1. LiMgBO3 (No. 176): r²SCAN theoretical band gap 5.97 eV
2. delta-MoN (P63mc): r²SCAN theoretical band gap 0.00 eV; vs experiment: band gap 0 eV (hexagonal, ordered, a metal, no gap)
3. Tl2MgHfS4 (thallium magnesium hafnium sulfide) (No. 121): HSE06 theoretical band gap 1.91 eV
4. AcSbTe3Se (No. 99): r2SCAN+rVV10 theoretical band gap 0.00 eV
5. ZnPtS2 (P42/mmc): r²SCAN theoretical band gap 0.83 eV
6. Na2BiSbO6 (No. 146): r²SCAN theoretical band gap 2.21 eV
7. CsHg2I5 (cesium mercury iodide) (No. 140): HSE06 theoretical band gap 2.33 eV
8. ordered KNaSe1.5S1.5 (No. 1): an optimally tuned hybrid with spin-orbit coupling theoretical band gap 2.57 eV
9. LaYSn6 intermetallic (No. 225): r²SCAN theoretical band gap 0.00 eV
10. InTiTaN4 (indium titanium tantalum nitride) (No. 46): HSE06 theoretical band gap 1.70 eV
11. In2AlAsSe3 (P3m1): HSE06+D3 theoretical band gap 1.02 eV
12. RhPS (Pmn21): r²SCAN theoretical band gap 0.66 eV
13. B3N3H2 (No. 6): HSE06+D3 theoretical band gap 5.11 eV
14. Cd2P2Se6 (No. 148): HSE06 theoretical band gap 2.14 eV; vs experiment: band gap 2.29 eV
15. Sr2ZrO4 (strontium zirconium oxide) (No. 61): DD-r2SCANH with spin-orbit coupling theoretical band gap 6.45 eV
16. SrMg2N2 (P-3m1): HSE06 theoretical band gap 2.91 eV
17. Rb2Hg2PdCl8 (rubidium mercury palladium chloride) (No. 12): r2SCAN+rVV10 theoretical band gap 1.95 eV
18. Na2Pb2O3 (sodium lead oxide) (No. 15): G0W0 with spin-orbit coupling theoretical band gap 3.89 eV
19. ordered LiBa0.5Sr0.5Sb (No. 194): HSE06 theoretical band gap 1.17 eV
20. Li6SrCa2O6 (R-3): HSE06 theoretical band gap 6.18 eV
21. RbK2As (Fm-3m): HSE06 theoretical band gap 1.48 eV
22. Li3AuSe2 (Ibam): HSE06 theoretical band gap 2.86 eV
23. Rb2SeCl6 (No. 225): HSE06 theoretical band gap 3.12 eV
24. GeSiO3 (No. 148): HSE06 theoretical band gap 3.85 eV